Computed values

formula	space group	case	theory	remark	result	observed
Pt3TiTeSe7	No. 8	biaxial ε_∥ = +1.6%, (001) plane	HSE06+D3(BJ)	-	calculated band gap 0.00 eV	-
Ga2Al4P3As3	Cm	-	N12	doubtful	mean electron mass 0.36 m_e	-
Mn2Co2Al7	No. 12	biaxial ε_∥ = -2%, (001) plane	DFT (r2SCAN)	-	net moment 0.58 μB/atom	-
Rb2LaInO4	No. 10	same cell size and shape as Rb2LaYO4	hybrid DFT (HSE06)	-	calculated smallest direct gap 3.386 eV	-
BaCdAsF	No. 129	-	DFT-PBEsol	-	lattice constant a 4.387 Å; lattice constant c 9.451 Å; density 6.276 g/cm³; mean distance to the nearest neighbour 2.705 Å; shortest distance from Ba to its first shell of neighbours 2.640 Å; longest distance from Ba to its first shell of neighbours 2.640 Å	a = 4.401 Å (powder)
ZnInGaSnN4	No. 38	Cm configuration, 50% heteroatomic pairs	r2SCAN+rVV10	doubtful: it includes the strain energy of another functional's geometry	energy relative to the Pm order 18.99 meV/atom	-
Nb2RuMo	No. 123	-	TASK	-	calculated band gap 0.00 eV	-
Al7PSb6	I-4m2	-	mBEEF	doubtful: it includes the strain energy of another functional's geometry	energy of formation -0.32 eV/atom	-
La2AsSe	No. 69	-	BEEF-vdW	-	volume 29.5 Å³/atom	-
MgBe3Se4	No. 215	biaxial ε_∥ = -3%, (001) plane	TASK	-	calculated smallest direct gap 3.879 eV	-
C14H12N2Se4	No. 2	-	DFT (LDA)	doubtful: it includes the strain energy of another functional's geometry	energy of formation 0.02 eV/atom	-
Pb6IrO	No. 162	-	DFT (LDA)	-	density of states within about 0.2 eV of the Fermi level 0.640 states/eV per atom	-
Sr2Cu2Cr2TeS5	No. 6	-	DFT (r2SCAN)	-	energy of formation -1.20 eV/atom	-
Ga3PAs2	No. 164	-	DFT (r2SCAN)	-	energy of formation -0.04 eV/atom	-
Cd6S2SeTe3	No. 156	-	Stillinger-Weber (force field)	-	volume 29.7 Å³/atom	-
r-BN	R3m	+1.5% shear strain between [1-100] and [11-20]	r2SCAN+rVV10	-	mean distance to the nearest neighbour 1.438 Å; shortest distance from B to its first shell of neighbours 1.438 Å; longest distance from B to its first shell of neighbours 1.449 Å	-
MgZn3Se4	No. 8	-	DFT-PBEsol	-	elastic Debye temperature 256.7 K	-
Ca3YNP2	No. 71	same cell size and shape as Ca3LaNP2	HSEsol	-	calculated band gap 1.39 eV	-
ScVCr2O6	No. 146	-	hybrid DFT (HSE06)	not the ground state	largest spin moment on one atom 2.913 μB; median energy of the optical transitions 9.028 eV	-
pyrochlore Bi2Sn2O7	No. 227	-	DFT (r2SCAN)	-	calculated band gap 3.14 eV	Bi2Sn2O7 (phase not stated): optical gap = 2.79 eV (powder, direct-transition Tauc plot, UV-vis diffuse reflectance)
Hf2Pt2GaBi	No. 115	-	DFT (r2SCAN)	-	energy of formation -0.90 eV/atom	-
Rb2K2AgAuP2	Pm	-0.75% biaxial strain in the (010) plane	hybrid DFT (HSE06)	-	volume 29.9 Å³/atom	-
In5Ga3N8	No. 12	-	HSE12	-	calculated smallest direct gap 1.821 eV	-
Cu3SbTe4	No. 25	ordered Aem2 structure	PET-OMat-S (machine-learned potential)	-	shear modulus (Hill average) 9.15 GPa; Young's modulus (Hill average) 25.79 GPa; highest zone-centre vibration of the computed cell 177.9 cm⁻¹; energy relative to the I-42m order 39.80 meV/atom; Poisson's ratio (Hill average) 0.410; longitudinal speed of sound in a polycrystal 3.165 km/s	-